Calculated properties

crystal  space group  case  method  remark  result  experimental value
PbZrO3  Pm-3m  on the lattice of PbTiO3  DFT (PBE)  -  calculated E_gap 2.42 eV  -
In2GaN3  Pm  uniaxially strained by -2.4% along [010]  DFT (PBEsol)  -  strain energy E_s 4.726 meV/atom; stress along the uniaxial loading direction (positive for tension) -4.457 GPa  -
ordered CdS0.5Se0.5  Cm  Cm site ordering, fraction of unlike pairs = 44%  r2SCAN meta-GGA  -  calculated E_gap 1.25 eV  -
palladium monosulfide (PdS)  P6_3/mmc  -  DFT (PBEsol)  -  lowest zone-center optical phonon frequency (negative if imaginary) 88.94 cm-1  -
HfTa2C3  I4/mmm  -  WC  -  near-Fermi-level density of states (DOS, window half-width ≈ 0.2 eV) 0.283 states/eV per atom  -
Ni4AgCuSn2  P4/mmm  -0.5% uniaxial strain along [100]  DFT (PBE)  -  atomic volume 14.5 Å3/atom  -
ordered Ba0.5Sr0.5HfO3  P4/mmm  constrained to the BaSrTi2O6 lattice  DFT (PBEsol)  doubtful  directionally averaged hole effective mass (harmonic mean) 0.558 m_0  -
Pb3HfTi2O9  Cmmm  at 8 gigapascals  SCAN  -  calculated minimum direct band gap 2.489 eV  -
Ba2Hf2As3Br3  P-6m2  -  DFT (PBEsol)  -  ΔE_f -1.25 eV atom⁻¹  -
cubic perovskite lanthanum gallium oxide  -  -  r2SCAN meta-GGA  -  arithmetic mean of the Voigt and Reuss shear moduli 119.3 GPa; E_Hill 299.8 GPa; elastic tensor component C11 353.2 GPa; elastic tensor component C12 131.5 GPa; elastic tensor component C44 125.2 GPa  -
Ta2Nb3VN6  P3m1  P3m1 site ordering, fraction of unlike pairs = 5%  PET-OMat-S (machine-learned potential)  -  ΔE_f -1.15 eV atom⁻¹  -
KZnCO3F  P-6m2  -  DFT-LDA  -  ΔE_f -1.95 eV atom⁻¹  -
GeSi2N4  P2_1/m  -  DFT-LDA  -  calculated minimum direct band gap 3.905 eV  -
Sn2ZnTe3  P-3m1  -  SCAN  -  calculated E_gap 0.00 eV  -
antiperovskite Fe3RhN  Pm-3m  +0.5% biaxial strain in the (001) plane  r2SCAN meta-GGA  -  near-Fermi-level density of states (DOS, window half-width ≈ 0.2 eV) 0.653 states/eV per atom; spin polarization around the Fermi energy -77.77 %; maximum local spin moment 2.931 μ_B  -
magnesium metaniobate (MgNb2O6)  Cmmm  -  HSE06@PBE  -  calculated minimum direct band gap 4.210 eV  MgNb2O6 (Pbcn): optical gap 4.2 eV (single crystal, 15 K, optical absorption edge)